Computed values

Task: estimate the DFT-PBEsol result for MgRbAs (P4/nmm, #129).
Answer: atomic volume 28.2 Å3/atom

Q: What does DFT-r2SCAN give for BiCu6SbTe8 (Amm2, #38)?
A: The atomic volume is 28.2 Å3/atom.

Task: estimate the PET-OMat-S (machine-learned potential) result for LuSeO3F (P21/m, #11).
Answer: atomic volume 16.1 Å3/atom

Task: estimate the PET-MAD-S 1.6 (machine-learned potential) result for Na2CsH2F (Immm, #71) (remark: doubtful: it relaxed to a cell whose proportions differ from the given one's by over 8%).
Answer: atomic volume 18.4 Å3/atom

Task: estimate the DFT-r2SCAN result for LaPtPdIn (P-6m2).
Answer: atomic volume 22.1 Å3/atom

Q: What does PET-OMAD-S (machine-learned potential) give for SnAg (I4/m, #87)?
A: The atomic volume is 21.7 Å3/atom.

Q: What does SevenNet-l3i5 (machine-learned potential) give for Ta4SrBa4O15 (P-3m1, #164)?
A: The atomic volume is 14.7 Å3/atom.

Task: estimate the MACE-MPA-0 (machine-learned potential) result for Co5Cr (Cm, #8).
Answer: atomic volume 10.8 Å3/atom

Q: What does DFT-r2SCAN give for AgAuYCa (F-43m, #216)?
A: The atomic volume is 23.4 Å3/atom.

Task: estimate the DFT-HSE06 result for Cs2GeCl5Br (I4mm, #107).
Answer: atomic volume 33.1 Å3/atom

Q: What does DFT-r2SCAN give for TiNi2Ga (P4/mmm)?
A: The atomic volume is 12.7 Å3/atom.
In the lab, TiNi2Ga (Fm-3m) shows a volume of 12.71 Å³/atom (diffraction).

Q: What does DFT-PBEsol give for Au5Ta (Amm2, #38)?
A: The atomic volume is 17.0 Å3/atom.

Q: What does DFT-r2SCAN give for TaW2Mo2 (R-3m)?
A: The atomic volume is 16.2 Å3/atom.

Task: estimate the r2SCAN+D3(BJ) result for PdBaGe (P213, #198).
Answer: atomic volume 25.8 Å3/atom

Task: estimate the DFT-r2SCAN result for Pd3AuCu2Sn8 (Pm).
Answer: atomic volume 21.2 Å3/atom

Q: What does PET-OMat-S (machine-learned potential) give for Al3Sc5 (I4/mmm, #139)?
A: The atomic volume is 20.7 Å3/atom.